Calculated properties

compound  symmetry  case  method  remark  calculated band gap [eV]  observed
Ga2YN3  P3m1  -  DFT (PBE)  -  1.4  -
MoO3 (molybdic oxide)  Cmcm  +1.2% shear deformation between [100] and [001]  rev-vdW-DF2  doubtful: the gap is so narrow that the bands may be crossed or inverted  0.1  unstrained MoO3 (orthorhombic alpha-MoO3, Pnma): band gap 3.2 eV